formula  space group  case  measured  functional  remark  result
3C-SiC  F-43m  -  a = 4.348 Å (β (sphalerite), 298 K)  GGA-PBE  -  lattice constant a 4.380 Å
β-lead(IV) oxide  P4_2/mnm  -  formation enthalpy -277.4 kJ/mol (plattnerite, 298.15 K)  GGA-PBEsol  -  energy of formation -0.88 eV per atom
NdScO3  Pnma  -  -  r²SCANh  -  isotropic shear modulus 90.8 GPa; isotropic Young's modulus 233 GPa; isotropic Poisson's ratio 0.282; elastic constant C11 295 GPa; elastic constant C12 118 GPa; elastic constant C13 133 GPa
K2FeGe3Se8  P2_1  -  -  rev-vdW-DF2  in its own antiferromagnetic order  net moment 0.00 μB per atom
potassium triniobate (KNb3O8)  Cmcm  on the r2SCAN structure  optical gap 3.7 eV (at an unstated temperature, on a powder)  DD-r²SCANH with spin-orbit coupling  -  calculated band gap 5.28 eV
orthorhombic LaInO3  Pnma  on the r2SCAN structure  -  QSGW  -  calculated least direct gap 5.85 eV
Ti2CS  P6_3/mmc  -  -  OFR2  -  elastic constant C33 376 GPa; elastic constant C44 167 GPa; elastic constant C66 123 GPa
barium zinc fluoride (BaZnF4)  Cmc2_1  -  -  DFT-LDA  -  elastic constant C33 84.5 GPa; elastic constant C44 21.9 GPa; elastic constant C66 31.2 GPa
rock-salt magnesia  -  -  zone-centre TO phonon 398 cm⁻¹ (rock-salt)  r²SCAN  -  TO phonon at Γ 399 cm⁻¹
wurtzite-stannite copper zinc silicon sulfide  -  -  smallest direct gap 3.48 eV (wurtz-stannite, single crystal, E parallel to c, extrapolated to 0 K, piezoreflectance)  B3LYP  -  calculated least direct gap 2.76 eV
cubic strontium fluoride  Fm-3m  -  C44 31.7 GPa (single crystal)  PBE+D3  -  elastic constant C33 119 GPa; elastic constant C44 29.2 GPa; elastic constant C66 29.2 GPa
CsHoZnTe3  Cmcm  -  -  optB88-vdW  -  energy of formation -1.15 eV per atom
Ca3Ga3TaSi2O14  P321  -  a = 8.107, c = 4.982 Å (single crystal, single-crystal X-ray diffraction)  HSE  -  lattice constant a 8.132 Å; lattice constant c 4.981 Å
triiron aluminide (Fe3Al)  Fm-3m  -  C44 131.7 GPa  rev-vdW-DF2  -  elastic constant C33 226 GPa; elastic constant C44 146 GPa; elastic constant C66 146 GPa
tetragonal diiron boride  I4/mcm  -  a = 5.1, c = 4.24 Å (CuAl2 type (C16))  revPBE  -  lattice constant a 5.082 Å; lattice constant c 4.263 Å
NaLiHSiB3O8  P21/c  -  -  GGA-PBEsol  -  isotropic shear modulus 35.7 GPa; isotropic Young's modulus 87.9 GPa; isotropic Poisson's ratio 0.231; elastic constant C11 114 GPa; elastic constant C12 26.0 GPa; elastic constant C13 10.9 GPa
rock-salt PbTe  Fm-3m  -  formation enthalpy -70.6 kJ/mol (at 298 K)  vdW-DF-cx  -  energy of formation -0.37 eV per atom
strontium tetraborate (SrB4O7)  Pmn2_1  -  a = 10.711, b = 4.427, c = 4.235 Å (diffraction, on the paper's own axes)  r²SCAN  -  lattice constant a 10.715 Å; lattice constant c 4.240 Å
C15 NbCr2  Fd-3m  -  -  r²SCANh  -  net moment 0.07 μB per atom
hexagonal lanthanum(III) bromide  -  -  formation enthalpy -907.09 kJ/mol (298 K)  r²SCAN  -  energy of formation -2.30 eV per atom
copper aluminum telluride (CuAlTe2)  I-42d  -  band gap 2.06 eV  r²SCANh  -  calculated band gap 2.29 eV
Ta4AlC3 MAX phase  -  -  bulk modulus 260 GPa  AM05  -  bulk modulus 254 GPa
zircon gadolinium vanadate  -  -  -  optB86b-vdW  -  spin moment of Gd 6.82 μB
manganese germanium diphosphide chalcopyrite  -  -  -  r²SCAN+D3  D3 may have made this false  lattice constant a 5.547 Å; lattice constant c 10.511 Å
holmium orthoferrite perovskite  -  -  -  PBE+D3  -  static permittivity 49.9
α-CsCl  Pm-3m  -  formation enthalpy -443.1 kJ/mol (298.15 K, evaluated thermochemical data)  revPBE  -  energy of formation -1.88 eV per atom
Cs2KMnF6  Fm-3m  -  -  BEEF-vdW  -  volume 20.4 Å³ per atom
antimonselite (antimony triselenide)  -  -  volume 26.92 Å³/atom (diffraction)  r²SCAN+D3  -  volume 27.7 Å³ per atom
NbRh3  Pm-3m  -  -  HSE  -  isotropic shear modulus 173 GPa; isotropic Young's modulus 432 GPa; isotropic Poisson's ratio 0.250; elastic constant C11 466 GPa; elastic constant C12 199 GPa; elastic constant C13 199 GPa
B2 TiNi  Pm-3m  -  -  r²SCAN+rVV10  -  net moment 0.00 μB per atom
niobium iron antimonide half-Heusler  -  -  -  HSE06+D3  -  spin moment of Nb 0.00 μB; spin moment of Fe 0.00 μB
cobalt phosphorus trisulfide (CoPS3)  C2/m  -  -  RPBE  it relaxed far from the starting structure  energy of formation -0.17 eV per atom